## Ag5Mg4Ti in P4/mmm
r2SCAN results
optical reflectivity at a wavelength of 589 nm: 65.56 %
refractive index at 589 nm: 2.202
optical constant k at λ = 589 nm: 3.915
refractive index at 193 nm: 0.898
optical constant k at λ = 193 nm: 1.482

## ordered Hf0.25Zr0.75Se3 in Cm, +3% uniaxial deformation along [010], cell otherwise fixed
HSE06+D3 results
calculated lowest direct band-gap energy E_dir: 1.619 eV
strain energy per atom: 8.216 meV per atom
applied uniaxial stress (σ > 0 for tension): 3.587 GPa

## ordered Cd0.5Mg0.5O in I-42d
SevenNet-0 (machine-learned potential) results
VRH shear modulus G: 31.33 GPa
Young's modulus (Voigt–Reuss–Hill average): 85.33 GPa
elastic constant C11: 126.6 GPa
elastic constant C12: 93.56 GPa
elastic constant C13: 91.98 GPa
elastic constant C33: 119.0 GPa

## CoLaSn6 in P4/mmm, at 1 GPa
OFR2 results
average DOS within approximately ±0.2 eV of the Fermi level: 0.802 states/eV per atom

## AgCdFSe in P4/nmm, with the lattice vectors of AgPbSeF
r2SCAN results
average DOS within approximately ±0.2 eV of the Fermi level: 0.152 states/eV per atom

## C7Nb2Ta3V2 in R3m, +2.4% uniaxial deformation along [0001]
r2SCAN results
volume per atom: 10.7 Å³ per atom

## Ag8Tl in I4/mmm
PET-MAD-S 1.6 (machine-learned potential) results
remark: without LO-TO splitting
highest phonon wavenumber at q = 0 (without LO–TO splitting): 139 1/cm

## Mg2ZnSnO4 in C2/m
MACE-MPA-0 (machine-learned potential) results
remark: without LO-TO splitting
highest phonon wavenumber at q = 0 (without LO–TO splitting): 484 1/cm

## NbO8SbSc2 in Cmmm
PBEsol results
minimum optical phonon frequency ω_min at the Γ point (imaginary modes negative): -62.27 1/cm

## NbO8TaY2 in P2, with the lattice vectors of In2TaNbO8
r2SCAN results
optical transition energy (median): 8.946 eV

## Pt3Zr2 in I4/mmm
LDA results
remark: doubtful: it includes the strain energy of another functional's geometry
enthalpy of formation: -1.06 eV per atom

## Ce2RhGe in P21/m
PBEsol results
magnetization M: 0.14 μ_B/atom

## ordered In0.4Al0.6P in R3m, -2% isotropic strain within the (0001) plane
TPSS results
me*: 0.34 mₑ

## Cu4HgS5 in I-4
vdW-DF2 results
calculated electronic band gap: 0.00 eV

## HfSnPt2Te8 in C2/m
rev-vdW-DF2 results
enthalpy of formation: -0.41 eV per atom

## Cu5S in C2/m
r2SCAN results
remark: without LO-TO splitting
highest phonon wavenumber at q = 0 (without LO–TO splitting): 233 1/cm

## Cu7Rh in P-6m2, at 10 GPa
PBEsol results
average DOS within approximately ±0.2 eV of the Fermi level: 0.383 states/eV per atom

## CO6Si2 in C2
GW (G0W0 from PBEsol) results
calculated lowest direct band-gap energy E_dir: 9.338 eV

## Al5GaInP7 in R3m
DD-r2SCANH results
calculated electronic band gap: 2.04 eV

## tin(IV) fluoride in C2/c, at 3 GPa
rVV10 results
remark: without LO-TO splitting
highest phonon wavenumber at q = 0 (without LO–TO splitting): 509 1/cm

## Mn2Pd3Pt3 in P1, with the lattice vectors of Mn2Pt3Ni3
PBEsol results
mean nearest-neighbour distance: 2.502 Å
average Pd-site bond length (12 nearest neighbors): 2.622 Å

## Al2Cu3Zn in Imma, -1.2% isotropic strain within the (001) plane
r2SCAN results
average DOS within approximately ±0.4 eV of the Fermi level: 0.164 states/eV per atom
strain energy per atom: 3.756 meV per atom
average in-plane stress (tensile positive): -3.718 GPa

## Br2LiO4Sb3 in Amm2
HSE06 results
me*: 0.54 mₑ

## CaCd5As4 in P-3m1
PET-MAD-S 1.6 (machine-learned potential) results
remark: without LO-TO splitting
highest phonon wavenumber at q = 0 (without LO–TO splitting): 196 1/cm

## Sr2ZrO2Se2 in I4/mmm
SevenNet-0 (machine-learned potential) results
enthalpy of formation: -2.49 eV per atom

## CdPt4U in F-43m
WC results
remark: not the ground state
magnetization M: 0.26 μ_B/atom

## Ni7PtSn8 in P-3m1, -2.25% uniaxial deformation along [1-100]
HSE06 results
average DOS within approximately ±0.4 eV of the Fermi level: 0.342 states/eV per atom
strain energy per atom: 3.009 meV per atom
applied uniaxial stress (σ > 0 for tension): -2.540 GPa

## HfSi4TiZr4 in P4/m
PET-OMat-S (machine-learned potential) results
enthalpy of formation: -0.86 eV per atom

## ZrNiGe4 in P4/mmm, -2% biaxial strain in the (001) plane
PBEsol+DMFT results
maximum PM-phase persistent d-shell moment: 0.014 μB
largest instantaneous d-shell moment m_inst: 0.977 μB
quasiparticle mass enhancement: 1.029

## CdI2-type hafnium disulfide, +2% uniaxial deformation along [0001]
HSE06+D3 results
lattice parameter a: 3.615 Å
unit cell dimension c: 6.143 Å
mass density: 5.796 g/cm^3
mean nearest-neighbour distance: 2.533 Å
shortest center-to-vertex distance in the S coordination polyhedron: 2.533 Å
longest S bond length in the first coordination shell: 2.533 Å
measured: unstrained HfS2 (1T, P-3m1): a = 3.63 Å; unstrained HfS2 (hexagonal, P-3m1): density = 6.03 g/cm³ (theoretical density)

## wolframite-type nickel molybdate, ↑↑↓
N12-SX results
calculated electronic band gap: 2.50 eV
measured: NiMoO4 (P2/c): band gap = 1.7 eV (polycrystal, 295 K, optical reflectance edge)

## Zr4Pt2NiPd in Pm
r2SCAN results
average DOS within approximately ±0.2 eV of the Fermi level: 0.705 states/eV per atom